formula  space group  system  theory  remark  result  measured
HfZr2VSe8  P3m1  using the HfZr2VS8 cell parameters  rev-vdW-DF2  -  near-Fermi-level density of states (DOS, window half-width ≈ 0.4 eV) 0.350 states/eV per atom; degree of spin polarisation around E_F 38.13 %; largest local magnetic moment (spin contribution) 1.169 μ_B  -
2H-SiC  P63mc  -1% uniaxial strain along [0001]  r2SCAN  -  theoretical E_g^dir 4.414 eV  unstrained SiC (cubic, F-43m): smallest direct gap 6.0 eV (300 K)
zinc-blende CuCl  F-43m  +1.5% biaxial strain in the (110) plane, other dimensions held  HSE06  -  theoretical bandgap energy 2.3 eV  unstrained CuCl (F-43m): band gap 3.4 eV (direct)
rutile TiO2  -  -1% isotropic strain within the (001) plane  GFN1-xTB (tight binding)  -  atomic volume 9 Å3/atom  unstrained TiO2 (P42/mnm): volume 10.41 Å³/atom (diffraction)
Fe6TeSe5  R3  at 8 GPa  RPBE  -  net magnetic moment μ 0.0 μB/atom  -
ordered Sn0.5Si0.5O2  Pmn2_1  +1% biaxial strain parallel to (001), zero out-of-plane strain  rigid-ion Morse (force field)  -  strain energy per atom 3.403 meV/atom; ⟨σ_∥⟩ (tension positive) 5.244 GPa  -
TaSiC2  P6_3mc  P3m1 configuration, 50% heteroatomic pairs  PBE  -  ρ 7.779 g/cc; mean nearest-neighbor separation 1.969 Å  -
CdInAlO4  R3m  -0.8% isotropic strain within the (11-20) plane  MACE-MPA-0+D3(BJ) (machine-learned potential)  -  atomic volume 12 Å3/atom  -
Pd2Ni2GeSi3  Pm  +3% biaxial strain in the (001) plane  rSCAN  -  theoretical bandgap energy 0.0 eV  -
SiPb  P6_3/mmc  -  PBEsol  -  ΔH_f 0.5 eV per atom  -
ordered BaZr0.5Ti0.5Te3  P-3m1  -  PBEsol  -  atomic volume 32 Å3/atom  -
Cu4GaAl7  R3m  -  PBEsol  -  near-Fermi-level density of states (DOS, window half-width ≈ 0.4 eV) 0.281 states/eV per atom  -
Y2O3  R-3c  +1.5% isotropic strain within the (0001) plane  GLLB-SC  doubtful  direction-averaged hole mass m_h (harmonic mean) 3.127 mₑ  -
SnSi2O6  C2  -  r2SCAN  -  ΔH_f -2.5 eV per atom  -
MgCu2VO4  P-6m2  -1.5% isotropic strain within the (0001) plane  PBE  doubtful  lattice strain perpendicular to the (0001) planes 1.745 %  -
zinc-blende CdS  -  -  PBEsol  -  isotropic shear modulus μ (Hill approximation) 17.83 GPa; Young's modulus E in the Hill approximation 48.83 GPa; elastic constant C11 75.33 GPa; elastic constant C12 55.69 GPa; elastic constant C44 26.57 GPa  CdS (P63mc): shear modulus 15 GPa, Young's modulus 42 GPa
TlCuMnN2  P-4m2  -  PBEsol  -  near-Fermi-level density of states (DOS, window half-width ≈ 0.2 eV) 0.513 states/eV per atom; degree of spin polarisation around E_F 43.44 %; largest local magnetic moment (spin contribution) 2.527 μ_B  -
wurtzite SiGe  P63mc  -1.6% biaxial strain in the (0001) plane  GW (G0W0 from PBE)  -  theoretical bandgap energy 0.8 eV  Si0.5Ge0.5 (alloy, amorphous): optical gap 1.45 eV (film, hydrogenated a-Si,Ge:H, about 50 at.% Ge, glow discharge, Tauc plot)
ordered InP0.5As0.5  Pmm2  -  MACE-MPA-0+D3(BJ) (machine-learned potential)  -  atomic volume 27 Å3/atom  -
PrRu3B2  P6/mmm  -  PBEsol  -  net magnetic moment μ 0.2 μB/atom  -
LiPbGe  P6_3/mmc  -  r2SCAN  without LO-TO splitting  highest Γ-point phonon frequency 286 cm⁻¹  -
SnZnO2  P4mm  -  r2SCAN+rVV10  -  unit cell dimension a 3.820 Å; ρ 5.382 g/cc; mean nearest-neighbor separation 2.044 Å  -
HfSiO4  Cmmm  -2.4% isotropic strain within the (100) plane  PBE  -  maximum first-shell Si–neighbour separation r_max 1.846 Å; lattice strain perpendicular to the (100) planes 1.301 %  -
ordered Hf0.5Ti0.5IrSi2  Pm  pressure: 1.5 GPa  r2SCAN  -  maximum first-shell Hf–neighbour separation r_max 2.982 Å; relative change in volume ΔV/V_0 -0.856 %  -